First-principles data

crystal  space group  case  theory  remark  result  experiment
trigonal Mg₂Hg₂Se₃Te  P3m1, No. 156  +2% biaxial strain in the (0001) plane, other dimensions held  HSEsol  -  calculated E_g (direct) 0.729 eV; energy difference ΔE with respect to the unstrained lattice 7.937 meV/atom; avg. in-plane stress (+ = tension) 2.122 GPa  -
zinc-blende CdTe  F4̄3m, No. 216  -1% biaxial strain in the (110) plane  LDA  -  atomic volume 33.2 Å³/atom  unstrained CdTe (F-43m): volume = 34.01 Å³/atom (diffraction)
LiBeP  R-3m  -  r2SCAN+D3(BJ)  -  calculated band gap E_g 1.37 eV  -
TaV₂ Laves phase  Fd3̄m, No. 227  -  PET-OMAD-S (machine-learned potential)  -  bulk elastic modulus 179 GPa  bulk modulus = 194 GPa (C15, 298 K)
orthorhombic La₂Si  Cmcm, No. 63  -  HSE06  doubtful: it includes the strain energy of another functional's geometry  E_form -0.57 eV per atom  -
orthorhombic Mg₂Zn₂S₃Te  Amm2, No. 38  -3.6% uniaxial strain along [010], other dimensions held  MACE-MPA-0 (machine-learned potential)  -  energy difference ΔE with respect to the unstrained lattice 9.143 meV/atom; σ (uniaxial, tension positive) -3.478 GPa  -
cubic NaAu  Fm3̄m, No. 225  -  LC-ωPBE  -  calculated band gap E_g 4.49 eV  -
hexagonal WMoTiC₃  P6̄, No. 174  -  HSE06  -  atomic volume 10.3 Å³/atom  -
triclinic Zn₃V₂O₈  P1̄, No. 2  -  HISS  -  calculated band gap E_g 5.01 eV  Zn3V2O8 (Cmce): band gap = 2.96 eV (powder, UV-vis absorption edge with integrating sphere)
Ti3Fe6InGa2  Immm  -  PBEsol  -  E_form -0.32 eV per atom  -
orthorhombic RuGa₂  Fddd, No. 70  -1% biaxial strain in the (100) plane  SCAN  -  calculated E_g (direct) 1.269 eV  -
tetragonal ZrTa  P4/nmm, No. 129  -  vdW-DF-cx  -  atomic volume 20.0 Å³/atom  -